First-principles data

[DFT (PBE)] marcasite-type RuAs₂, +2.4% biaxial strain in the (001) plane: lowest zone-center optical phonon frequency (negative if imaginary) = 119.0 1/cm
[MACE-MPA-0 (machine-learned potential)] CrMnSe2 (P-3m1), at 10 GPa (remark: not the ground state): cell volume per atom = 16.8 Å³/atom
[PET-OMAD-S (machine-learned potential)] InGaSb₂ (P3m1, no. 156): cell volume per atom = 31.5 Å³/atom
[PET-OMat-S+D3(BJ) (machine-learned potential)] Ge₃SiO₈ (Immm, no. 71), -2.4% uniaxial strain along [100]: cell volume per atom = 9.1 Å³/atom
[r2SCAN meta-GGA] Ti₄GeSi₇ (C2, no. 5), +3.6% shear strain between [001] and [010]: calculated VBM–CBM gap = 0.00 eV
[DFT (PBEsol)] CdZn6O7 (Imm2): enthalpy of formation = -1.41 eV atom⁻¹
[PBE+D3(BJ)] t-Se: stiffness matrix element C33 = 98.60 GPa, stiffness matrix element C44 = 37.22 GPa, νH = 0.220 [experiment: C33 = 83.6 GPa (at room temperature, on a single crystal), C44 = 14.9 GPa (hexagonal, single crystal, 300 K), Poisson's ratio = 0.27]
[MACE-MPA-0 (machine-learned potential)] AuRuC₂O₆ (R3̄, no. 148) (remark: doubtful: it relaxed to a cell whose proportions differ from the given one's by over 8%): stiffness matrix element C11 = 166.3 GPa, stiffness matrix element C12 = 85.16 GPa, stiffness matrix element C13 = 67.70 GPa, stiffness matrix element C33 = 77.05 GPa, stiffness matrix element C44 = -2.28 GPa